Crystal, Space group, Functional, Cell volume per atom [Å³/atom], measured
Pd3Tl2S2, R-3m, DFT (PBEsol), 19.4, -
In2ScAgPd2, I4mm, MACE-MPA-0 (machine-learned potential), 18.8, -
BaCa4Zn, P4/mmm, r2SCAN meta-GGA, 39.6, -
HfKO3, No. 15, SevenNet-l3i5 (machine-learned potential), 17.2, -
Fe2GeSi, No. 123, SCAN, 10.8, -
CdHgTe2, P21/c, rVV10, 34.3, -
As4Pd3PtZr3, No. 8, HSE06 hybrid DFT, 20.2, -
CSn, No. 166, r2SCAN meta-GGA, 16.7, -
Hf3Se6Te2Zr, No. 8, r2SCAN+D3(BJ), 26.9, -
HfO4Sn, No. 65, HISS, 12.1, -
GeS2, No. 43, PET-OMAD-S (machine-learned potential), 27.5, volume = 24.82 Å³/atom (diffraction)
Cd5Ge2La8Mg, No. 139, r2SCAN meta-GGA, 29.4, -